Calculated properties

crystal & space group & system & method & remark & enthalpy of formation [eV atom⁻¹] & expt. \\
\hline
RuCuAl2 & P4/mmm & - & MACE-MPA-0 (machine-learned potential) & - & -0.53 & - \\
Al2S3 & R-3c & - & PBEsol & - & -1.11 & Al2S3 (P61): formation enthalpy -724 kJ/mol, or -1.501 eV/atom (single crystal, 298 K) \\
Ge3Sn3N8 & P-6 & - & PW91 & doubtful: it includes the strain energy of another functional's geometry & 0.16 & - \\
ZrO$_2$ & P4$_2$/nmc, No. 137 & - & r2SCAN & - & -3.72 & ZrO2 (phase not stated): formation enthalpy -3.78 eV/atom (298 K) \\
Co$_3$Cu$_2$ & P$\bar{3}$m1, No. 164 & - & r2SCAN & doubtful: it includes the strain energy of another functional's geometry & 0.03 & - \\
HfSnSe$_4$ & C2/m, No. 12 & two-dimensional (2D) nanosheet, 1 layer thick & PBE & doubtful: it includes the strain energy of another functional's geometry & -0.81 & - \\
Ta$_3$NbN$_4$Br$_4$ & P3m1, No. 156 & - & LDA & - & -0.93 & - \\
TaWN$_2$ & P3m1, No. 156 & - & PBEsol & - & -0.51 & - \\
GaAl$_7$As$_4$Sb$_4$ & Cm, No. 8 & - & r2SCAN & - & -0.39 & - \\
La$_4$Pb$_3$ & I$\bar{4}$3d, No. 220 & - & MACE-MPA-0 (machine-learned potential) & - & -0.64 & formation enthalpy -489 kJ/mol, or -0.724 eV per atom (give or take 0.022, at 300 K, by direct isoperibol calorimetry) \\
NaAg$_2$In$_3$S$_6$ & C2/m, No. 12 & - & PBEsol & - & -0.57 & - \\
BaSrTi$_2$O$_6$ & Imm2, No. 44 & - & PBEsol & - & -3.20 & - \\
cubic AlN & F$\bar{4}$3m, No. 216 & - & PBE & doubtful: it includes the strain energy of another functional's geometry & -1.38 & AlN (hexagonal, P63mc): formation enthalpy -318 kJ/mol (298.15 K) \\
CsRb$_2$Ga$_9$ & I$\bar{4}$m2, No. 119 & - & PET-OMat-S (machine-learned potential) & - & -0.16 & - \\
Al7P3Sb4 & C2 & - & PBE+D3 & doubtful: it includes the strain energy of another functional's geometry & -0.33 & - \\
Sc$_6$Y$_3$GaN$_{10}$ & Amm2, No. 38 & - & vdW-DF-C09 & doubtful: it includes the strain energy of another functional's geometry & -2.13 & - \\
Ti$_3$CoNi$_2$GeSi$_2$ & Pm, No. 6 & - & PBE & - & -0.74 & - \\
NbP$_2$ & C2/m, No. 12 & - & LDA & doubtful: it includes the strain energy of another functional's geometry & -0.78 & - \\
InAuNiSn & P3m1, No. 156 & - & PBE & - & -0.21 & - \\
La$_8$O$_4$SeS$_7$ & Pm, No. 6 & - & SevenNet-l3i5 (machine-learned potential) & - & -2.68 & - \\
NaAu$_3$ & Fm$\bar{3}$m, No. 225 & - & r2SCAN & - & -0.17 & - \\
MgZn4O5 & I4/mmm & - & r2SCAN & - & -1.82 & - \\
HfZrSi$_2$ & P2$_1$/c, No. 14 & - & PBEsol & - & -0.96 & - \\
Li2AsPSe4 & P1 & - & PET-MAD-S 1.6 (machine-learned potential) & - & -0.61 & - \\